Calculated properties

TlCu2SbS4 in P3121, no. 152 by hybrid DFT (HSE06) → computed VBM–CBM gap 1.62 eV
SrC2O2N2 in R3c by r²SCANh → computed VBM–CBM gap 5.28 eV
Al2BiP in I-42d by HSE06+D3 → computed VBM–CBM gap 1.41 eV
Bi2O2ICl in P4/nmm by hybrid DFT (HSE06) → computed VBM–CBM gap 2.38 eV; vs observed: Bi2O2ICl (alloy, P4/nmm): band gap 1.86 eV (optical absorption edge)
Cs2TeSe2 in Cmc21, no. 36, start: r²SCAN by GW (G₀W₀@r²SCAN) → computed VBM–CBM gap 2.11 eV
ThFeCo3Sn3Sb9 in R3 by hybrid DFT (HSE06) → computed VBM–CBM gap 0.50 eV
Li2HfV6N9 in P6322 by DFT (r2SCAN) → computed VBM–CBM gap 0.00 eV
Zn5Ga16O2N18 in Cm, no. 8 by DFT (r2SCAN) → computed VBM–CBM gap 1.20 eV
Cs3AsTe3 in R3m, no. 160 by hybrid DFT (HSE06) → computed VBM–CBM gap 1.52 eV
Li2BaSn2Te4 in R-3m by DD-r²SCANH with spin-orbit coupling → computed VBM–CBM gap 1.67 eV
ScGaO3 in R3c, no. 161 by hybrid DFT (HSE06) → computed VBM–CBM gap 5.72 eV
O3-NaRhO2 by hybrid DFT (HSE06) → computed VBM–CBM gap 3.22 eV; vs observed: band gap 1.8 eV (298 K, UV-vis diffuse reflectance)